GeSi7 in R3, ε_biax = -1.5% in the (0001) plane
functional: DFT (PBEsol)
strain energy per atom: 4.863 meV/atom
direction-averaged in-plane stress σip (positive for tension): -2.850 GPa

h-BN in P63/mmc, +1.5% biaxial strain in the (0001) plane, other dimensions held
functional: HSE06@PBE
theoretical Eg^dir: 4.704 eV
measured: BN (hexagonal (h-BN), P63/mmc): smallest direct gap = 6.4 eV (film, 300 K, photocurrent spectroscopy)

SnPtS4 (tin platinum sulfide) in C2/m, +3% equibiaxial strain in (001), other strain components zero
functional: optB88-vdW
strain energy per atom: 13.72 meV/atom
direction-averaged in-plane stress σip (positive for tension): 3.127 GPa

Sn3SiO8 in P2, [100] axis strained uniaxially by +1%
functional: DFT (PBEsol)
lattice constant a: 4.632 Å
lattice constant b: 5.570 Å
cell length c: 5.050 Å
ρ_calc: 6.532 g/cm^3
average nearest-neighbor distance: 1.902 Å
minimum first-shell coordination distance d_min of O: 1.789 Å

RuCo2Si6 (ruthenium cobalt silicide) in Immm
functional: DFT (PBEsol)
remark: doubtful: it includes the strain energy of another functional's geometry
ΔHf: -0.5 eV/atom

intermetallic NiAg2Al3 in P4/mmm, ε_biax = +0.75% in the (001) plane
functional: DFT (PBEsol)
theoretical electronic band gap: 0.0 eV

Sc4O3Se3, sheet
functional: DFT (PBE)
theoretical electronic band gap: 0.8 eV

alpha-LiMgP, [110] axis strained uniaxially by -0.5%
functional: DFT (PBEsol)
low-frequency dielectric constant: 11

intermetallic PtNi2 in Cmcm
functional: MEAM (force field)
total energy with respect to the I4/mmm-ordered phase: -70.25 meV/atom

Ga4As3 in R-3m
functional: DFT (r2SCAN)
remark: doubtful: it includes the strain energy of another functional's geometry
ΔHf: -0.1 eV/atom

barium indium tantalate in P4/mmm
functional: DFT (PBE)
ΔHf: -2.6 eV/atom

BeGeCTe in I2_12_12_1
functional: DFT (PBEsol)
remark: doubtful
N(E) within ~0.2 eV of EF: 0.159 states/eV per atom

MgCdHF3 in Cmcm, +0.5% biaxial strain in the (001) plane
functional: DFT (PBEsol)
lattice constant a: 6.961 Å
lattice constant b: 6.514 Å
cell length c: 6.624 Å
ρ_calc: 4.306 g/cm^3
average nearest-neighbor distance: 1.907 Å
minimum first-shell coordination distance d_min of H: 1.784 Å

ZrPt3Si3Ge in Pm
functional: vdW-DF-cx
N(E) within ~0.2 eV of EF: 0.440 states/eV per atom

Fe3AlH (iron aluminum hydride) in Pm-3m
functional: DFT-LDA
remark: doubtful: it includes the strain energy of another functional's geometry
ΔHf: -0.2 eV/atom

zinc phosphide in Ia-3
functional: DFT (r2SCAN)
lattice constant a: 11.34 Å
ρ_calc: 4.702 g/cm^3
average nearest-neighbor distance: 2.356 Å
minimum first-shell coordination distance d_min of Zn: 2.345 Å
longest Zn bond length in the first coordination shell: 2.672 Å
measured: Zn3P2 (tetragonal, P42/nmc): density = 4.55 g/cm³ (286 K)

ScCuTe2 (scandium copper telluride) in P3m1, [11-20] axis strained uniaxially by -2%
functional: PET-OMat-S+D3(BJ) (machine-learned potential)
strain energy per atom: 1.958 meV/atom
uniaxial stress σ (positive in tension): -1.244 GPa

Ir2Ni2SiGe in P3m1, 2.5 GPa
functional: DFT (PBE)
N(E) within ~0.2 eV of EF: 0.595 states/eV per atom

intermetallic AlCoPtNi in Pmmm, [001] axis strained uniaxially by +2%
functional: DFT (PBEsol)
theoretical electronic band gap: 0.0 eV

intermetallic AlCu in R-3m
functional: DFT (PBE)
cell volume per atom: 14 Å^3/atom
measured: AlCu (C2/m): volume = 14.03 Å³/atom (diffraction)

Ga2TeSe, sheet
functional: MACE-MPA-0 (machine-learned potential)
remark: without LO-TO splitting
ω_max(Γ): 261 cm^-1

Mo2Ti2Si3Ge in Pm, ε_biax = +0.5% in the (001) plane
functional: DFT (PBEsol)
lattice constant a: 5.134 Å
lattice constant b: 2.966 Å
cell length c: 7.824 Å
ρ_calc: 6.196 g/cm^3
average nearest-neighbor distance: 2.561 Å
minimum first-shell coordination distance d_min of Ge: 2.593 Å

Si2CGe in Cm, [100] axis strained uniaxially by +2%
functional: DFT-LDA
N(E) within ~0.4 eV of EF: 0.189 states/eV per atom

AuSn2Bi2 in C222
functional: DFT (r2SCAN)
ΔHf: 0.1 eV/atom

Be10ZnCdO12 (beryllium zinc cadmium oxide) in P1, ε_biax = +2% in the (010) plane
functional: DFT (PBE)
electron effective mass m*: 0.57 m_e

KCsClI in P4/mmm
functional: hybrid DFT (HSE06)
theoretical electronic band gap: 5.1 eV

Al4Se3S in P3m1
functional: PBE+D3(BJ)
theoretical Eg^dir: 2.221 eV

TaWS4 (tantalum tungsten sulfide), sheet, +4.5% equibiaxial in-plane strain
functional: DFT (PBE)
vacuum work function: 5.9 eV

Cu2AlSb in Pmn21, -1.5% uniaxial strain along [001]
functional: DFT (PBE)
cell volume per atom: 17 Å^3/atom

intermetallic NiRu in P4/mmm
functional: DFT (r2SCAN)
lowest q = 0 optical phonon frequency ν_opt (minus sign if imaginary): 183.9 cm^-1

FeC2N2S2 in P-1, ε_biax = +1.6% in the (001) plane
functional: rVV10
magnetic moment per atom: 0.0 μB/atom

rock-salt scandium nitride in Fm-3m, [110] axis strained uniaxially by -1.6%
functional: SevenNet-l3i5 (machine-learned potential)
strain energy per atom: 3.252 meV/atom
uniaxial stress σ (positive in tension): -5.731 GPa